{"compound": "SrAl2HfO6", "space_group": "Imm2, no. 44", "method": "GGA-PBE", "ρ [g/cm3]": 6.475, "⟨dNN⟩ [angstrom]": 1.976, "cell parameter a [angstrom]": 5.384, "cell length b [angstrom]": 7.528, "lattice parameter c [angstrom]": 5.265, "average Hf-site bond length (5 nearest neighbors) [angstrom]": 2.124}
{"compound": "Ba3SrSn2O8", "space_group": "Amm2, no. 38", "method": "r²SCAN", "ρ [g/cm3]": 6.374, "⟨dNN⟩ [angstrom]": 2.216, "cell parameter a [angstrom]": 5.853, "cell length b [angstrom]": 5.852, "lattice parameter c [angstrom]": 13.16, "average Sn-site bond length (6 nearest neighbors) [angstrom]": 2.070}
{"compound": "MgRuO3", "space_group": "R-3, no. 148", "method": "GGA-PBE", "ρ [g/cm3]": 5.346, "⟨dNN⟩ [angstrom]": 2.022, "cell parameter a [angstrom]": 5.105, "lattice parameter c [angstrom]": 14.31, "average Ru-site bond length (6 nearest neighbors) [angstrom]": 2.024}
{"compound": "cadmium(II) sulfate", "space_group": "I-4, no. 82", "method": "GGA-PBEsol", "ρ [g/cm3]": 3.249, "⟨dNN⟩ [angstrom]": 1.601, "cell parameter a [angstrom]": 5.289, "lattice parameter c [angstrom]": 7.617, "average Cd-site bond length (4 nearest neighbors) [angstrom]": 2.168, "experiment": "CdSO4 (Pmn21): density 4.691 g/cm³ (given as specific gravity)"}
{"compound": "Pb2ZrNbO6", "space_group": "P4/mmm, no. 123", "method": "GGA-PBE", "ρ [g/cm3]": 8.193, "⟨dNN⟩ [angstrom]": 2.218, "cell parameter a [angstrom]": 4.130, "lattice parameter c [angstrom]": 8.254, "average Nb-site bond length (6 nearest neighbors) [angstrom]": 2.045}
{"compound": "Sc4O3S3", "space_group": "P2/m, no. 10", "method": "r²SCAN", "ρ [g/cm3]": 3.418, "⟨dNN⟩ [angstrom]": 2.247, "cell parameter a [angstrom]": 6.333, "cell length b [angstrom]": 3.348, "lattice parameter c [angstrom]": 7.619, "conventional unit-cell parameter β [°]": 103.0}
{"compound": "AlBAs2", "space_group": "P-4m2, no. 115", "method": "GGA-PBEsol", "ρ [g/cm3]": 4.318, "⟨dNN⟩ [angstrom]": 2.216, "cell parameter a [angstrom]": 3.647, "lattice parameter c [angstrom]": 5.427, "average As-site bond length (4 nearest neighbors) [angstrom]": 2.279}
{"compound": "Sc2GeSiO7", "space_group": "Cm, no. 8", "method": "GGA-PBEsol", "ρ [g/cm3]": 3.824, "⟨dNN⟩ [angstrom]": 1.753, "cell length b [angstrom]": 8.613, "lattice parameter c [angstrom]": 4.823, "conventional unit-cell parameter β [°]": 102.4, "average Sc-site bond length (6 nearest neighbors) [angstrom]": 2.120}
{"compound": "TiTa", "space_group": "Cmmm, no. 65", "method": "GGA-PBEsol", "ρ [g/cm3]": 11.17, "⟨dNN⟩ [angstrom]": 2.806, "cell parameter a [angstrom]": 3.233, "cell length b [angstrom]": 4.588, "lattice parameter c [angstrom]": 4.587, "minimum distance from Ti to any other atom [angstrom]": 2.806}
{"compound": "Sr2ZrFeO6", "space_group": "Fm-3m, no. 225", "system": "under uniaxial strain of -1.6% in the [110] direction", "method": "GGA-PBE", "ρ [g/cm3]": 5.606, "⟨dNN⟩ [angstrom]": 2.079, "shortest O–neighbor distance in the first coordination shell [angstrom]": 1.881, "maximum distance from O to its first-shell neighbors [angstrom]": 2.080, "mean transverse strain ε_trans [%]": 0.455}
{"compound": "Hg4ICl7", "space_group": "Pm", "method": "LDA", "ρ [g/cm3]": 6.316, "⟨dNN⟩ [angstrom]": 2.509, "cell length b [angstrom]": 3.806, "lattice parameter c [angstrom]": 9.752, "conventional unit-cell parameter β [°]": 93.17}
{"compound": "CuAl2-type CuIn2", "method": "GGA-PBE", "ρ [g/cm3]": 7.933, "⟨dNN⟩ [angstrom]": 2.817, "cell parameter a [angstrom]": 6.690, "lattice parameter c [angstrom]": 5.484, "average Cu-site bond length (10 nearest neighbors) [angstrom]": 2.832}
{"compound": "zinc-blende gallium(III) nitride", "system": "ε_biax = +0.75% in the (001) plane", "method": "GGA-PBE", "ρ [g/cm3]": 5.868, "⟨dNN⟩ [angstrom]": 1.974, "shortest N–neighbor distance in the first coordination shell [angstrom]": 1.974, "maximum distance from N to its first-shell neighbors [angstrom]": 1.974, "(001) out-of-plane strain [%]": -0.783, "experiment": "unstrained GaN (zincblende, F-43m): density 6.095 g/cm³"}
{"compound": "PbSi2CGe2", "space_group": "Imm2", "method": "GGA-PBEsol", "ρ [g/cm3]": 5.569, "⟨dNN⟩ [angstrom]": 2.222, "cell parameter a [angstrom]": 3.111, "cell length b [angstrom]": 3.783, "lattice parameter c [angstrom]": 21.31, "average Pb-site bond length (2 nearest neighbors) [angstrom]": 2.440}
{"compound": "BiSbSe3", "space_group": "C2/m, no. 12", "method": "PBE+D3(BJ)", "ρ [g/cm3]": 7.085, "⟨dNN⟩ [angstrom]": 2.715, "cell parameter a [angstrom]": 14.58, "cell length b [angstrom]": 3.995, "lattice parameter c [angstrom]": 9.158, "conventional unit-cell parameter β [°]": 93.70}
{"compound": "GeSSe", "space_group": "P3m1, no. 156", "method": "PBE+D3(BJ)", "ρ [g/cm3]": 4.886, "⟨dNN⟩ [angstrom]": 2.490, "cell parameter a [angstrom]": 3.502, "lattice parameter c [angstrom]": 17.64, "average Ge-site bond length (6 nearest neighbors) [angstrom]": 2.495, "experiment": "GeSSe (α): density 4 g/cm³"}
{"compound": "Ag3Al3AuSb", "space_group": "Pmm2, no. 25", "method": "GGA-PBEsol", "ρ [g/cm3]": 8.252, "⟨dNN⟩ [angstrom]": 2.690, "cell parameter a [angstrom]": 3.943, "cell length b [angstrom]": 8.539, "lattice parameter c [angstrom]": 4.323, "average distance from the Al site to the atoms in its nearest-neighbour shell [angstrom]": 2.932}
{"compound": "Mg4ZrSiO8", "space_group": "C2/m, no. 12", "method": "GGA-PBE", "ρ [g/cm3]": 3.705, "⟨dNN⟩ [angstrom]": 1.916, "cell parameter a [angstrom]": 10.45, "cell length b [angstrom]": 5.978, "lattice parameter c [angstrom]": 6.057, "conventional unit-cell parameter β [°]": 125.3}
{"compound": "TaSiC2", "space_group": "P3m1, no. 156", "method": "GGA-PBE", "ρ [g/cm3]": 7.776, "⟨dNN⟩ [angstrom]": 1.973, "cell parameter a [angstrom]": 3.238, "lattice parameter c [angstrom]": 10.96, "average Ta-site bond length (4 nearest neighbors) [angstrom]": 2.077}
{"compound": "Cs2AuCuO2", "space_group": "C2/m, no. 12", "method": "GGA-PBEsol", "ρ [g/cm3]": 5.638, "⟨dNN⟩ [angstrom]": 2.240, "cell parameter a [angstrom]": 10.62, "cell length b [angstrom]": 5.825, "lattice parameter c [angstrom]": 5.328, "conventional unit-cell parameter β [°]": 93.31}
{"compound": "germanium(IV) sulfide", "space_group": "P6_3/mmc, no. 194", "method": "PBE+D3(BJ)", "ρ [g/cm3]": 4.200, "⟨dNN⟩ [angstrom]": 2.492, "cell parameter a [angstrom]": 3.411, "lattice parameter c [angstrom]": 10.73, "minimum distance from Ge to any other atom [angstrom]": 2.492, "experiment": "GeS2 (orthorhombic, Fdd2): density 2.94 g/cm³ (single crystal)"}
{"compound": "Ba3P4", "space_group": "Fdd2, no. 43", "method": "r²SCAN", "ρ [g/cm3]": 4.193, "⟨dNN⟩ [angstrom]": 2.648, "cell parameter a [angstrom]": 14.93, "cell length b [angstrom]": 18.31, "lattice parameter c [angstrom]": 6.212, "average Ba-site bond length (8 nearest neighbors) [angstrom]": 3.326, "experiment": "a = 14.851, b = 18.236, c = 6.15 Å (diffraction, on the paper's own axes)"}
{"compound": "TiRuNiGa", "space_group": "P4mm, no. 99", "method": "GGA-PBEsol", "ρ [g/cm3]": 8.756, "⟨dNN⟩ [angstrom]": 2.546, "cell parameter a [angstrom]": 3.059, "lattice parameter c [angstrom]": 5.621, "average Ga-site bond length (14 nearest neighbors) [angstrom]": 2.749}
{"compound": "CsCl-type OsZr", "method": "GGA-PBE", "ρ [g/cm3]": 13.24, "⟨dNN⟩ [angstrom]": 2.841, "cell parameter a [angstrom]": 3.281, "average Os-site bond length (8 nearest neighbors) [angstrom]": 2.841, "experiment": "a = 3.263 Å (diffraction)"}